Computed values

With EAM (force field), we obtain for Al4Cu5Ni in P3m1, #156 a V/N of 13.8 Å³ per atom. Experiment gives C3H7NO2 (P-1) at ambient pressure a volume of 9.91 Å³/atom (diffraction). With rVV10, we obtain for C3H7NO2 in P-1, #2 (at a pressure of 1 GPa) (remark: doubtful: it relaxed to a cell whose proportions differ from the given one's by over 8%) a V/N of 8.3 Å³ per atom. Calculations on ZnK2Cl2Br2 in I4/mmm, #139 with r²SCAN yield a V/N of 28.3 Å³ per atom. With rev-vdW-DF2, we obtain for TeBr3 in Cm, #8 a V/N of 33.6 Å³ per atom. Calculations on VCoGe2 in P4/nmm with optB88-vdW yield a V/N of 14.1 Å³ per atom. Calculations on O1-NiO2 in P-3m1 (+1.5% uniaxial strain along [0001]) with HSE06+D3 yield a V/N of 10.2 Å³ per atom. Experiment gives C6H4ClN3 (P-1) at ambient pressure a volume of 10.63 Å³/atom (100 K, diffraction). With r²SCAN+D3(BJ), we obtain for C6H4ClN3 in P-1 (at 1 GPa) a V/N of 9.8 Å³ per atom. With SevenNet-l3i5 (machine-learned potential), we obtain for Co5Ru4 in I4/mmm, #139 (remark: doubtful: it relaxed to a cell whose proportions differ from the given one's by over 8%) a V/N of 12.1 Å³ per atom. Calculations on Sr2ScNbO6 in Fm-3m with SCAN+rVV10 yield a V/N of 13.2 Å³ per atom. Calculations on Li2Ti3TaO8 in P4332 with PET-OMat-S (machine-learned potential) yield a V/N of 11.1 Å³ per atom. Calculations on Ir4In3Pb3 in P2/m with LDA yield a V/N of 20.3 Å³ per atom. Measurements on C18H10Cl2O2S2 (P-1) at ambient pressure find a volume of 11.20 Å³/atom (130 K, diffraction). Calculations on C18H10Cl2O2S2 in P-1 (at 4 GPa) with MACE-MPA-0+D3(BJ) (machine-learned potential) yield a V/N of 9.9 Å³ per atom. Calculations on Sb4TeSe3Cl4 in P3m1, #156 with BEEF-vdW yield a V/N of 32.4 Å³ per atom. With LDA, we obtain for CuAl2PSe2 in I-4m2 a V/N of 20.6 Å³ per atom. With r²SCAN, we obtain for In5Ag in Cmmm, #65 (+1.6% isotropic strain within the (100) plane) a V/N of 24.7 Å³ per atom. Calculations on SbInPAs in R3m (at 2 GPa) with rev-vdW-DF2 yield a V/N of 28.7 Å³ per atom. With Stillinger-Weber (force field), we obtain for Hg6Cd2S5Te3 in P3m1, #156 a V/N of 27.9 Å³ per atom. With HSE06, we obtain for BaPbCoGe2 in I4mm a V/N of 22.2 Å³ per atom. Experiment gives Pd2Si (P-62m) a volume of 13.94 Å³/atom (diffraction). With HSE06, we obtain for Pd2Si (palladium silicide) in Fm-3m, #225 a V/N of 15.2 Å³ per atom. Measurements on C4H3N3 (Pc) find a volume of 10.74 Å³/atom (158 K, diffraction). Calculations on C4H3N3 in Pc with rVV10 yield a V/N of 10.4 Å³ per atom. Calculations on Sn2Zn2As3P in C2, #5 with PBEsol yield a V/N of 24.3 Å³ per atom. With PBEsol, we obtain for Pt5Pd in C2/m, #12 (at a pressure of 7.5 GPa) a V/N of 14.5 Å³ per atom. With rMS-RPBEl, we obtain for Ru7Si2O12 in C2/c, #15 a V/N of 10.7 Å³ per atom. With r²SCAN+D3(BJ), we obtain for SeO4 in C2/c, #15 (remark: not the ground state) a V/N of 14.6 Å³ per atom.